Calculated properties

PBEsol gives monoclinic ordered Hf₀.₅Zr₀.₅S₂ (Pc, No. 7) an E_form of -1.53 eV/atom.
Tersoff (force field) gives a nanosheet of boron nitride (+1% biaxial strain in its plane) (remark: without LO-TO splitting) a highest Γ-point phonon frequency of 1603 cm^-1.
PBE predicts that Ba2HfMnO6 (P4/mmm) (remark: not the ground state) has a magnetization M of 0.30 μB/atom.
rev-vdW-DF2 gives monoclinic Hg₂CrO₄ (C2/c, No. 15) an electron effective mass m* of 0.74 m₀.
HSE06 gives monoclinic strontium zinc tungstate (P2₁/c, No. 14) (+1.5% biaxial strain in the (001) plane) a calculated energy gap of 4.49 eV.
PET-OMAD-S (machine-learned potential) gives monoclinic WNbMo₂ (P2/m, No. 10) a bulk modulus B_0 of 242 GPa.
SevenNet-0 (machine-learned potential) gives trigonal ordered InP₀.₅As₀.₅ (P3m1, No. 156) a volume per atom of 27.9 Å³/atom.
Measurements on InAs (F-43m) find a volume of 27.79 Å³/atom (diffraction). r2SCAN+D3(BJ) gives WZ indium monoarsenide a volume per atom of 27.9 Å³/atom.
RPBE predicts that orthorhombic SnGeSi (Pmm2, No. 25) has a calculated energy gap of 0.00 eV.
PET-OMAD-S (machine-learned potential) gives trigonal ZrTiMo₄N₆ (P-3m1, No. 164) (+0.75% biaxial strain in the (0001) plane) an E_strain of 1.891 meV per atom and an average in-plane stress (tensile positive) of 3.935 GPa.
LDA predicts that orthorhombic W₃Hf₅Si₆Ge₂ (Pmm2, No. 25) has a mean density of states in a window of roughly ±0.4 eV centred on E_F of 0.461 states/eV per atom.
PBEsol predicts that tetragonal AgInSi (I4mm, No. 107) has a mean density of states in a window of roughly ±0.2 eV centred on E_F of 0.429 states/eV per atom and an average Fermi velocity of 10.02 10⁵ m/s.
PBE gives fluorite-type lutetium dihydride (Fm-3m, No. 225) a mean density of states in a window of roughly ±0.2 eV centred on E_F of 0.193 states/eV per atom and an average Fermi velocity of 7.245 10⁵ m/s.
PBE gives orthorhombic RhCu (Pmma, No. 51) (+2.4% uniaxial strain along [010]) a largest Cu–ligand distance in the first coordination shell of 2.750 Å.
PBE+D3(BJ) gives hexagonal SnSbF (P-6m2, No. 187) (at 4 GPa) a cell parameter a of 4.471 Å, a c-axis length of 3.359 Å, a theoretical density of 7.411 g/cm³, an average nearest-neighbor distance of 2.747 Å, a shortest center-to-vertex distance in the F coordination polyhedron of 2.581 Å and a largest F–ligand distance in the first coordination shell of 2.581 Å.
PBE gives tetragonal RuNiAl₂ (P4/mmm, No. 123) (-1.5% biaxial strain in the (001) plane) a (001) out-of-plane strain of 1.188 %.
LDA gives orthorhombic FeCoPtNi (Pmmm, No. 47) a volume per atom of 11.6 Å³/atom.
PBE+D3(BJ) gives rhombohedral ordered As₂S₁.₅Te₁.₅ (R3m, No. 160) an E_form of -0.11 eV/atom.
PBE predicts that MgZn2O3 (P3m1) (at 4 GPa) has an electron effective mass m* of 0.22 m₀.
PBEsol predicts that tetragonal ordered Hf₀.₅Ti₀.₅N (P4/mmm, No. 123) (on the lattice of HfZrN2) has a Debye temperature Θ_D from the average sound velocity of 564.8 K.
r2SCAN+rVV10 gives trigonal YbMn₂Sb₂ (P-3m1, No. 164) (-3% biaxial strain in the (0001) plane, other dimensions held) (remark: 4f moments left out) a magnetization M of 0.00 μB/atom.
rSCAN gives tetragonal scandium orthoniobate (P-4m2, No. 115) (remark: doubtful) an electron effective mass m* of 0.68 m₀.
PBE+D3(BJ) gives hexagonal Cu₂PBr (P-6m2, No. 187) (at 4 GPa) a volume per atom of 18.6 Å³/atom.
PBE gives trigonal ordered MnS₀.₅Se₀.₅ (P3m1, No. 156) a magnetization M of 2.46 μB/atom.
rev-vdW-DF2 gives hexagonal ordered W₀.₂₅Mo₀.₇₅S₂ (P-6m2, No. 187) an E_form of -1.02 eV/atom.
HSE06@PBE predicts that monoclinic Sn₂GeSi₃N₈ (Pm, No. 6) has a calculated direct band gap of 3.226 eV.
PET-OMAD-S+D3(BJ) (machine-learned potential) gives rhombohedral ordered AlTe₀.₅Se₀.₅ (R3m, No. 160) a lowest optical-branch frequency at the BZ center (negative for an imaginary mode) of 35.66 cm^-1.
PBEsol gives KScHf2O6 (Amm2) an E_form of -3.14 eV/atom.
PBE gives L12 LiAu₃ a mean density of states in a window of roughly ±0.2 eV centred on E_F of 0.331 states/eV per atom and an average Fermi velocity of 7.493 10⁵ m/s.
WC gives a sheet of SnCdSe2 (+3% uniaxial strain along a shortest lattice vector, other dimensions held) an electron effective mass m* of 0.33 m₀.
PBE predicts that orthorhombic W₂TiVO₈ (Pmmm, No. 47) (remark: doubtful) has an E_form of -2.25 eV/atom.
PBEsol gives ThRu2 (Fd-3m) a ν_H of 0.463, a polycrystalline longitudinal sound velocity of 3.984 km s⁻¹, a polycrystalline transverse sound velocity of 1.047 km s⁻¹ and a Debye temperature Θ_D from the average sound velocity of 135.6 K.